Within PBE+D3(BJ), AlInS3 (Cm, monoclinic) (-2% [010] uniaxial strain) is found to have a calculated E_g^dir of 1.834 eV.
Within PBEsol, SnTiO4 (F-43m) (remark: doubtful) is found to have a calculated E_g^dir of 3.890 eV.
Within r2SCAN, AsBrMg2 (R3m, rhombohedral) is found to have a calculated E_g^dir of 0.532 eV.
As measured, Cd0.5Zn0.5S0.5Se0.5 (wurtzite, P63mc) has a band gap of 2.43 eV (film, 300 K, optical transmission). Within GW (G0W0@PBE), CdSSeZn (Pmm2, orthorhombic) is found to have a calculated E_g^dir of 1.628 eV.
In the lab, C (diamond) at ambient pressure shows a smallest direct gap of 7.3 eV (E0' transition). Within LDA (VWN), lonsdaleite (C) (P6_3/mmc, hexagonal) (pressure: 4 GPa) is found to have a calculated E_g^dir of 4.949 eV.
Cd2HgMgTe4 (Pm, monoclinic) (-0.75% [010] uniaxial strain) was studied in PBEsol, where its calculated E_g^dir equals 0.585 eV.
BaO2Sn (P4mm, tetragonal) (-1.5% (001) biaxial strain) was studied in r2SCAN, where its calculated E_g^dir equals 1.632 eV.
Measurements on unstrained MgO3Si (enstatite, Pbca) find a band gap of 8.8 eV (300 K, normal-incidence specular reflectance). high-temperature clinoenstatite (MgO3Si) (C2/c, monoclinic) (+0.5% [100] uniaxial strain) was studied in HSE06@PBE, where its calculated E_g^dir equals 6.516 eV.
Measurements on unstrained KO3Ta (Pm-3m) find a smallest direct gap of 4.35 eV (single crystal, spectroscopic ellipsometry). Within GW (G0W0@LDA), KO3Ta (Pm-3m, cubic) (+1.6% (001) biaxial strain) is found to have a calculated E_g^dir of 4.177 eV.
BaCaO6Ti2 (P4/mmm, tetragonal) (+4.5% (001) biaxial strain) was studied in LDA, where its calculated E_g^dir equals 1.897 eV.
Ga3InSe3Te (P3m1, trigonal) (-1.5% (0001) biaxial strain) was studied in PBE+D3, where its calculated E_g^dir equals 0.670 eV.
Within GW (G0W0@LDA), SiGeO4 (Cmmm) is found to have a calculated E_g^dir of 5.492 eV.